First-principles data

Sc7CrB16 in P6/mmm by r²SCAN → volume 9.7 Å³/atom
Eu3PbO in Pm-3m by r²SCAN → volume 25.5 Å³/atom
Ta12Ag3KO32 in P222 by HSE → volume 11.1 Å³/atom
SrLiB3S6 in Cc by r2SCAN+rVV10 → volume 20.5 Å³/atom; vs experiment: volume 20.75 Å³/atom (diffraction)
In4Ag4La3 in Immm by r²SCAN → volume 25.6 Å³/atom
Ag16BiIn7B8S32 in I-4 by HSE → volume 20.5 Å³/atom
SrWO4 in P4/nbm by r2SCAN+rVV10 → volume 14.3 Å³/atom
Zn3Hf3O in Fd-3m by r2SCAN+rVV10 → volume 15.1 Å³/atom
AgTbSe2 in I4_1md by HSE → volume 25.1 Å³/atom
BiZrCa in I4/mmm by r2SCAN+rVV10 → volume 27.7 Å³/atom
Co3Pd4 in I4/mmm by r²SCAN → volume 13.3 Å³/atom
AlNiHf in P-62m by r2SCAN+rVV10 → volume 15.3 Å³/atom
BiSb7P8O32 in Cm by rev-vdW-DF2 → volume 13.7 Å³/atom
AlMgSiN3 in P2_1 by HSE06+D3 → volume 10.2 Å³/atom
Sn15CrO32 in Fmmm by B3LYP → volume 12.2 Å³/atom
K2Sn2Se5 in C2/c by r²SCAN → volume 30.7 Å³/atom
Ba5Al5Sn in P-6m2 by r²SCAN → volume 32.6 Å³/atom
InPS4 in I-4 by r²SCAN → volume 25.0 Å³/atom; vs experiment: volume 23.87 Å³/atom (diffraction)
BiAu2Sr2 in Cmmm by r2SCAN+rVV10 → volume 27.9 Å³/atom
Al3Ti in I4/mmm by r²SCAN → volume 15.6 Å³/atom
Cr2SnTeO8 in Cmmm by HSE → volume 10.8 Å³/atom
AlB2-type VB2 by r²SCAN → volume 7.8 Å³/atom; vs experiment: volume 7.93 Å³/atom (295 K, diffraction)
IrNdI in R-3m by rev-vdW-DF2 → volume 30.9 Å³/atom
CePd2Sn2 in P21/m by r²SCAN → volume 22.5 Å³/atom
AgY2Te in R-3m by r2SCAN+rVV10 → volume 27.8 Å³/atom
VI2Br in C2/m by r2SCAN+rVV10 → volume 33.0 Å³/atom
Ga2GeTe in I-42d by r²SCAN → volume 26.5 Å³/atom
2H-NbS2 by r2SCAN+rVV10 → volume 19.9 Å³/atom
CdRu3Ta2 in P4/mmm by r²SCAN → volume 16.1 Å³/atom
Ni2Fe5 in I4/mmm by r²SCAN → volume 11.5 Å³/atom
Ta2BaNa2O7 in I4/mmm by r²SCAN → volume 13.6 Å³/atom
Ta2Cr2O11 in R-3m by r2SCAN+U+rVV10 → volume 16.3 Å³/atom